Computed values

formula; symmetry; measured; functional; volume [Å³ per atom]
HfZr3Ir4Sb4; P-42m; -; HSE12s+SOC; 21
monoclinic ordered Zn₀.₃Cd₀.₁Hg₀.₆S₀.₄Te₀.₆; No. 6; -; SG4; 29
tetragonal SrAcO₂I; No. 107; -; GGA-PBEsol; 25
Pt3Ge; I4/mcm; -; r²SCAN; 15
hexagonal Pt₃Al₂; No. 194; -; PET-OMat-S (machine-learned potential); 17
Sn2SeTe; Pmc21; -; PET-MAD-S 1.6 (machine-learned potential); 31
cubic VPt₃; No. 221; volume 14.59 Å³/atom (diffraction); DFT-LDA; 14
tetragonal PtPd₄Au₄; No. 139; -; r²SCAN; 16
trigonal LiGeBiTe₃; No. 156; -; HSE; 29
orthorhombic Sr₄FePtO₈; No. 65; -; r²SCAN; 14
monoclinic AgGaTe₂; No. 14; AgGaTe2 (I-42d): volume 29.51 Å³/atom (diffraction); PET-OMat-S+D3(BJ) (machine-learned potential); 29
orthorhombic La₂Cu₃Pd₃Ni₄; No. 65; -; GGA-PBEsol; 15
tetragonal MnPd₃Ga₂; No. 123; -; r²SCAN; 15
Ga4PBi3; P-43m; -; r²SCAN; 29
Ti5Rh4Pt; P4/mmm; -; PET-OMat-S (machine-learned potential); 15
monoclinic TiMoTaC₃; No. 12; -; GGA-PBEsol; 10